Calculated properties

According to a calculation of Ce³⁺'s light (PBEsol ΔSCF and a learned potential's force constants), LuYF$_{6}$ (P$\bar{6}$) has a linewidth of each of the two Ce(III) emission sub-bands at room temperature of 335 meV.
According to VASP (PBEsol with hybrid band edges), silicon (dopant: gallium, concentration: 10^17 atoms/cm³, growth temperature: 1200 °C) has a log₁₀(compensating charge density/cm⁻³) of 12.98.
According to ΔSCF with r2SCAN, hBN with C on B(0,1) B(1,2) N(0,1) N(1,2) and O on N(-1,1) and Be on B(-1,1) at (+1, 0)% strain has a triplet level above the ground state of 2.61 eV.
According to PET-MAD, on a structure that it relaxed and DFT didn't, Pd$_{6}$AuBi(112) surface (P4/mmm) has a MLIP adsorption energy E$_{ads}$ of O at the MLIP-relaxed geometry of 1.52 eV, a MLIP adsorption energy of OH (MLIP-relaxed structure) of 0.50 eV and a ΔE_O* − ΔE_OH* (ML potential, structure optimized with the same potential) of 1.02 eV.
At the HSE06 with PBE spin-orbit shift and PBE potential alignment level, the cation-first GaInAsSb/InAs interface with InAs under −0.5% strain (remark: positive if it keeps its carrier in the second material) shows a valence band offset of -0.328 eV and a conduction band edge offset of 0.174 eV.
According to DFT (r2SCAN), NiCuZn (P2/m) has a calculated density of 8.99 g/cm^3, an energy above the lowest-energy combination of other phases of 17 meV per atom, a cohesive energy per atom of 3.49 eV atom⁻¹ and a N(E$_{F}$) of 0.30 per eV per atom.
According to our DFT code (r2SCAN), Cu$_{2}$O:N (N_N = 10^15 cm⁻³, T$_{growth}$ = 670 °C, anion share = 0.4) has a log₁₀(compensating charge density/cm⁻³) of 14.43.
According to r2SCAN+rVV10, Zr$_{6}$CCl$_{12}$ (R$\bar{3}$) has an atomic volume of 22.5 Å³ per atom.
According to DFT (r2SCAN), Th2NiC2 (I4/mmm) has a formation energy per atom of -0.46 eV atom⁻¹.
At the optB86b-vdW level, ZrBr (R$\bar{3}$m) shows an atomic volume of 24.9 Å³ per atom. When it is measured, the volume is 24.86 Å³/atom (diffraction).
According to hybrid DFT (HSE06), Ga$_{4}$SbAs$_{3}$ (I$\bar{4}$2m) has a calculated direct band gap of 1.08 eV. Experiment gives GaAs0.75Sb0.25 (alloy, F-43m) a band gap of 1.08 eV (film, 300 K, photoemission).
At the DFT (r2SCAN) level, Pd$_{8}$P (Cmmm) shows a net magnetic moment μ of 0.00 μB/atom.
According to PBEsol barriers and modes in the five-frequency model, indium in silver at −0.5 GPa and 400 °C (remark: positive pressure is hydrostatic tension) has a log₁₀ solute diffusivity (cm²/s) of -14.58.
At the DFT (PBEsol) level, In$_{4}$As$_{3}$Sb at a strain of −1% shows an energy relative to the phase-separated binaries of 17.6 meV per atom.
According to DFT (r2SCAN), Li$_{2}$SrIr (R$\bar{3}$m) has a net magnetic moment μ of 0.00 μB/atom.
At the r2SCAN+rVV10 level, ferroelectric NaNO$_{2}$ shows a formation energy per atom of -0.98 eV atom⁻¹. In experiments on it, the formation enthalpy is -359 kJ/mol (at 298 K).